B19 MoRh (Pmma)
functional: PBEsol
near-Fermi-level density of states (DOS, window half-width ≈ 0.2 eV): 0.782 states/eV per atom
avg. Fermi velocity v_F: 5.107 10⁵ m/s

B-type yttrium oxide, (010) in-plane biaxial strain of +4.5%
functional: MS-B86bl
calculated E_g: 4.17 eV
experiment: unstrained Y2O3 (bixbyite, Ia-3): band gap = 5.5 eV

Cd2HfZrN4 (Cmmm)
functional: PET-OMAD-S (machine-learned potential)
volume: 12.2 Å3/atom

Hf2VC2N (Imm2), keeping the Hf2NbC2N lattice
functional: HSE06
calculated E_g: 0.00 eV

Mg2AuInS4 (Fmm2)
functional: HSE06
calculated E_g: 2.20 eV

BaAg2ZnPb (Imm2)
functional: PET-MAD-S 1.6 (machine-learned potential)
shear modulus (VRH average): 16.33 GPa
VRH-averaged elastic modulus E: 43.57 GPa
Poisson's ratio (Voigt–Reuss–Hill average): 0.334
longitudinal wave velocity of the polycrystalline aggregate: 2.860 km/s
aggregate shear-wave velocity V_S: 1.428 km/s
elastic-constant Debye temperature T_D: 161.1 K

Sn2WMoS8 (P3m1)
functional: rev-vdW-DF2
calculated E_g: 0.00 eV

CoV (Pm-3m), under uniaxial strain of +1% in the [110] direction
functional: PBEsol+SOC
magnetic moment per atom: 0.91 μ_B/atom

MgZnLa2Sn2 (Immm)
functional: PET-MAD-S 1.6 (machine-learned potential)
E_form: -0.63 eV/atom

ZrIr7 (Fm-3m)
functional: HSEsol
calculated E_g: 0.00 eV

WMoS3Se, sheet
functional: HISS
remark: doubtful
E_vac − E_VBM: 6.48 eV

In2Ga2BN5 (R3m)
functional: HSE06
calculated minimum direct band gap: 1.264 eV

rutile NbO2 (P42/mnm)
functional: SevenNet-l3i5 (machine-learned potential)
shear modulus (VRH average): 77.88 GPa
VRH-averaged elastic modulus E: 210.6 GPa
energy per atom referenced to the I41/a structure: 27.86 meV per atom
Poisson's ratio (Voigt–Reuss–Hill average): 0.352
longitudinal wave velocity of the polycrystalline aggregate: 7.765 km/s
aggregate shear-wave velocity V_S: 3.712 km/s
experiment: NbO2 (tetragonal, I41/a): shear modulus = 97.7 GPa (298 K, Hill average from single-crystal constants, ultrasonic pulse), Poisson's ratio = 0.319 (296 K, Hill average from single-crystal constants, ultrasonic pulse), longitudinal speed of sound = 7.877 km/s (298 K, Hill average from single-crystal constants, ultrasonic pulse), transverse speed of sound = 4.069 km/s (298 K, Hill average from single-crystal constants, ultrasonic pulse)

YPt3Ge (P4mm)
functional: rev-vdW-DF2
remark: without LO-TO splitting
highest-frequency Γ mode without LO–TO splitting: 292 cm⁻¹

Sr2ZrTiO6 (P4/mmm), keeping the Ca2ZrTiO6 lattice
functional: G0W0+BSE
refractive index at 589 nm including excitonic effects: 2.244

Ba2SrWO6 (C2/m)
functional: HSE06
distance from oxygen to the closest atom in its first coordination shell: 1.925 angstrom
distance from oxygen to the furthest atom in its first coordination sphere: 1.927 angstrom

WTaCo3Ir (R3m)
functional: HSE12
calculated E_g: 0.00 eV

IrCo5 (P-62m)
functional: r2SCAN
near-Fermi-level density of states (DOS, window half-width ≈ 0.2 eV): 0.751 states/eV per atom
spin polarization around the Fermi energy: -65.19 %
shear modulus (VRH average): 100.0 GPa
VRH-averaged elastic modulus E: 263.8 GPa
single-crystal elastic constant C11: 374.7 GPa
single-crystal elastic constant C12: 210.9 GPa

Co4Ni3Ru (P2/m)
functional: MACE-MPA-0 (machine-learned potential)
E_form: 0.09 eV/atom

CoAgCu3 (R3m), -1% biaxial strain in the (0001) plane
functional: vdW-DF-C09
near-Fermi-level density of states (DOS, window half-width ≈ 0.2 eV): 0.589 states/eV per atom
spin polarization around the Fermi energy: -48.11 %
highest spin magnetic moment among all atomic sites: 1.538 μ_B

C17H22O5S (P1), external pressure of 1.5 GPa
functional: RS-DDH
calculated E_g: 5.91 eV

ScAg3As2O8 (C2/m), (100) in-plane biaxial strain of +2.4%
functional: r2SCAN
effective mass of electrons: 0.39 m_0

Ba2SrCu3As3 (R32), under uniaxial strain of -0.5% in the [11-20] direction
functional: r2SCAN
near-Fermi-level density of states (DOS, window half-width ≈ 0.4 eV): 0.226 states/eV per atom
E_strain: 0.230 meV per atom
stress along the uniaxial loading direction (positive for tension): -0.573 GPa

CuPt (Pmma)
functional: r2SCAN
volume: 13.5 Å3/atom

Bi3CuSiSe7 (P6_3)
functional: WC
remark: doubtful: it includes the strain energy of another functional's geometry
E_form: -0.33 eV/atom

C8H12O4 (P-1)
functional: rVV10
remark: doubtful
m_h* (harmonic average over directions): 2.481 m_0

lithium nitride (Pm-3m)
functional: LDA
volume: 14.0 Å3/atom
experiment: Li3N (P6/mmm): volume = 11.36 Å³/atom (diffraction)

In2CO (R-3m), (0001) in-plane biaxial strain of +1.6%, no out-of-plane cell relaxation
functional: PBEsol
near-Fermi-level density of states (DOS, window half-width ≈ 0.2 eV): 0.137 states/eV per atom
E_strain: 6.523 meV per atom
mean biaxial stress (tension positive): 4.543 GPa

MgZn3O4 (Cm)
functional: PBEsol
E_form: -1.80 eV/atom

Zr2NbCo2 (Immm)
functional: PET-OMat-S (machine-learned potential)
remark: without LO-TO splitting
highest-frequency Γ mode without LO–TO splitting: 236 cm⁻¹

Ca2Pt2In (C2/c), (100) in-plane biaxial strain of +0.5%
functional: r2SCAN
volume: 22.7 Å3/atom

BiTaS4 (Pnna)
functional: HSE06
calculated minimum direct band gap: 0.605 eV
50th-percentile optical transition energy: 2.671 eV